HSE gives Al2SiO2N2 (space group R3m) a calculated least direct gap of 4.77 eV. In experiments on Al2SiO2N2 (beta-sialon, P63/m), the band gap is 5.0 eV (ceramic).
HSE gives ThNF (space group P4/nmm) a calculated least direct gap of 4.09 eV, a density of 9.19 g/cm³ and an energy above competing phases of -129 meV/atom. Experimentally, ThNF (R-3m) has a band gap of 3.0 eV (approximate experimental value).
HSE predicts that AcOBr (space group P4/nmm) has a calculated least direct gap of 5.37 eV.
HSE predicts that the scandium indium nitride Sc3InN4 (space group Pm-3m) has a calculated least direct gap of 1.80 eV.
r²SCAN+U gives the calcium manganese oxide CaMnO2 (space group C2/c) a calculated least direct gap of 3.11 eV.
r²SCAN+rVV10 gives Na4(O2)(OH)2 (space group Cmce) a calculated least direct gap of 2.06 eV.
HSE predicts that Cs2TeCl4F2 (space group I4/mmm) has a calculated least direct gap of 3.78 eV.
HSE gives B3 BeTe a calculated least direct gap of 4.47 eV, a density of 5.07 g/cm³ and an energy above competing phases of -500 meV/atom. Measurements on BeTe (F-43m) find a smallest direct gap of 4.2 eV and a density of 5.09 g/cm³.